In experiments on unstrained ZnP2 (P41212), the volume is 19.99 Å³/atom (diffraction). When ZnP2 in R3m (-0.5% biaxial strain in the (11-20) plane) is calculated with LDA, the volume is 14.9 Å³/atom.
When BaSrCaLaTe₄ in P2/m is calculated with PET-OMat-S (machine-learned potential), the bulk modulus is 38 GPa.